We ran r2SCAN meta-GGA on H4PbNCl3 in R3 (P = 8 GPa) and found that its volume strain εV is -17.41 %.
When Mg2BiSbO6 in R-3 is calculated with r²SCAN+rVV10, the theoretical minimum direct energy gap is 3.631 eV.
We ran DFT (PBEsol) on LaPdMnGe2 in I-4m2 (P = 20 GPa) and found that its lattice parameter a is 4.033 angstrom, its c is 9.996 angstrom, its crystallographic density Dx is 9.100 g/cm³, its average distance from each atom to its closest neighbor is 2.534 angstrom, its d_min(La–first shell) is 3.092 angstrom and its maximum distance from La to its first-shell neighbors is 3.211 angstrom.
When MgZrRuRh in P4mm is calculated with DFT-LDA, the D(E) averaged from about 0.2 eV below to about 0.2 eV above EF is 0.406 states/eV per atom and the average band velocity magnitude at EF is 5.481 10⁵ m/s.
When Hf2CrN in P-3m1 is calculated with DFT (PBEsol), the cell volume per atom is 14.6 Å³/atom.
We ran DFT (PBEsol) on In2STe2 in Cc and found that its highest zone-center phonon frequency of the computed cell is 321.6 cm^-1.
We ran BEEF-vdW on K2BaMo2O8 in R-3m and found that its theoretical band gap is 4.49 eV.
We ran HSE06 hybrid DFT on BaSrCdP2 in Cmc21 and found that its minimum optical phonon frequency ω_min at the Γ point (imaginary modes negative) is 66.84 cm^-1.
When Y3Ag2 in Cmmm is calculated with HSE06 hybrid DFT, the formation energy per atom is -0.21 eV/atom.
We ran PET-OMat-S (machine-learned potential) on HfMo5 in P4/mmm and found that its minimum optical phonon frequency ω_min at the Γ point (imaginary modes negative) is 82.22 cm^-1.
When CoRh3O8 in R-3m is calculated with rVV10 (remark: doubtful), the cell volume per atom is 11.4 Å³/atom.
We ran HSE06 hybrid DFT on CuAl in P6/mmm and found that its theoretical band gap is 0.00 eV. In experiments on CuAl (C2/m), the band gap is 0 eV (metallic, no gap).
We ran r2SCAN meta-GGA on yttrium digermanate in C2/m and found that its crystallographic density Dx is 4.659 g/cm³, its average distance from each atom to its closest neighbor is 1.838 angstrom, its lattice parameter a is 7.004 angstrom, its unit cell dimension b is 9.138 angstrom, its c is 4.956 angstrom and its β angle of the conventional unit cell is 102.1 deg.
When MgZrGa2 in P4/mmm is calculated with DFT (PBEsol), the cell volume per atom is 17.5 Å³/atom.
When ordered PbSnSe0.5STe0.5 in Cm is calculated with MACE-MPA-0 (machine-learned potential), the formation energy per atom is -0.44 eV/atom.
We ran rigid-ion Morse (force field) on spinel nickel orthogermanate (-1% (001) biaxial strain) and found that its minimum optical phonon frequency ω_min at the Γ point (imaginary modes negative) is 158.3 cm^-1.
We ran HSE06 hybrid DFT on Pb3ZnSTe3 in R3m and found that its formation energy per atom is -0.42 eV/atom.
We ran SevenNet-0 (machine-learned potential) on CoAgTe4 in P2/m and found that its highest zone-center phonon frequency of the computed cell is 189.8 cm^-1.
When ScTiFe4 in F-43m is calculated with r2SCAN meta-GGA (remark: doubtful), the cell volume per atom is 14.0 Å³/atom.
We ran r2SCAN meta-GGA on Ba3ZrSnPbO9 in P3m1 (remark: doubtful: the cell and its end members may not have kept one structure) and found that its ΔH_mix relative to Ba3Zr2PbO9 (P-3m1) and Ba3Sn2PbO9 (P-3m1) is -11.09 meV/atom.
We ran DFT (PBEsol) on ordered Sn0.1Ge0.9 in Cm and found that its minimum optical phonon frequency ω_min at the Γ point (imaginary modes negative) is 52.44 cm^-1.
When SrLa in P-3m1 is calculated with DFT (PBEsol), the B0 is 20 GPa.
When In3BP4 in P-4m2 is calculated with PET-OMAD-S (machine-learned potential), the formation energy per atom is 0.01 eV/atom.
We ran r2SCAN meta-GGA on BaCa3MgTe5 in Cm (remark: without LO-TO splitting) and found that its highest Γ-point phonon frequency is 205 cm^-1.
We ran HSEsol on disodium disulfide in R3m and found that its theoretical band gap is 2.15 eV.
We ran PET-OMat-S (machine-learned potential) on BaAuZn2Si in I4mm and found that its Hill shear modulus is 25.24 GPa, its Hill-averaged Young's modulus is 66.06 GPa, its C11 is 90.51 GPa, its C12 is 31.98 GPa, its C13 is 46.71 GPa and its C33 is 87.42 GPa.
When WCrN in P4/nmm is calculated with DFT-LDA, the formation energy per atom is -0.43 eV/atom.
When rutile SnO2 in P42/mnm (+2% biaxial strain in the (100) plane) is calculated with DFT (PBEsol), the cell volume per atom is 12.4 Å³/atom. In experiments on unstrained SnO2 (P42/mnm), the volume is 11.91 Å³/atom (diffraction).
When MnRuCoAl in F-43m is calculated with mBEEF, the D(E) averaged from about 0.2 eV below to about 0.2 eV above EF is 0.912 states/eV per atom, the average band velocity magnitude at EF is 1.307 10⁵ m/s, the spin polarization P close to the Fermi level is 88.30 % and the maximum site-projected spin moment is 2.898 μB.
We ran PET-OMat-S (machine-learned potential) on ordered In0.8Al0.2As0.6Sb0.4 in Imm2 and found that its cell volume per atom is 31.0 Å³/atom.
We ran DFT (PBEsol) on Li2PtO3 in C2/m (+0.75% uniaxial strain along [100]) and found that its minimum optical phonon frequency ω_min at the Γ point (imaginary modes negative) is 136.0 cm^-1, its mean electronic dielectric constant ε∞ is 5.478 and its n_avg (long-wavelength limit, mean over directions) is 2.340.
We ran HSE06 hybrid DFT on β-cristobalite silicon(IV) oxide in I-42d (-0.8% (001) biaxial strain) and found that its ε⊥ (normal to the (001) plane) is 0.338 %.